DFT results

Q: What does MVS give for a 2D slab of Ni2AsSe2 (2L, θ = 180°, Se atop As)?
A: The electronic DOS in a window of about ±0.2 eV centered on the Fermi energy is 0.469 states/eV per atom.

Task: estimate the r²SCAN result for SrZnPF (space group P4/nmm).
Answer: median optical transition energy 5.009 eV

Task: estimate the GGA-PBEsol result for MnNi4Cu3 (space group P4/mmm).
Answer: V/N 10.9 Å^3/atom

Measurements on GaAs (cubic, F-43m) find a bulk modulus of 75 GPa.
Task: estimate the GFN1-xTB (tight binding) result for wurtzite GaAs.
Answer: bulk modulus B0 54 GPa

As measured, ZrC (Fm-3m) has a density of 6.5 g/cm³ and a = 4.696 Å (polycrystal, 97.3% dense, XRD with Si internal standard).
Q: What does r²SCAN give for rock-salt ZrC (space group Fm-3m)?
A: The ρ is 6.549 g cm⁻³, the avg. NN distance rNN is 2.357 Å, the lattice constant a is 4.713 Å and the mean bond length at the C site for 6-fold coordination is 2.357 Å.

Task: estimate the r²SCAN result for CrRu2ZnGa (space group P4/mmm) (1 + 1 superlattice).
Answer: formation energy per atom -0.08 eV atom⁻¹

Q: What does HSE give for Zn2SeS (space group P4/mmm) (3 + 3 superlattice)?
A: The electronic DOS in a window of about ±0.4 eV centered on the Fermi energy is 0.104 states/eV per atom.

Q: What does LDA give for CsAlAsH (space group P3m1)?
A: The computed band-gap energy is 1.78 eV.

Q: What does r²SCAN give for ZnIn2GeAs4 (space group I-42m)?
A: The V/N is 25.5 Å^3/atom.

Task: estimate the r²SCAN result for MnAlB (space group C2/m).
Answer: lattice constant a 7.531 Å, unit-cell edge length b 2.927 Å, c lattice constant 5.600 Å, ρ 4.990 g cm⁻³, avg. NN distance rNN 1.981 Å and cell angle beta (conventional cell) 91.42 deg

Q: What does HSE give for a 2D slab of NpO2F2?
A: The maximum local spin moment is 1.121 Bohr magnetons.

Task: estimate the r²SCAN result for Hf4Co2NiPd (space group Pmm2) (1/1 superlattice).
Answer: mean bond length at the Pd site for 9-fold coordination 2.736 Å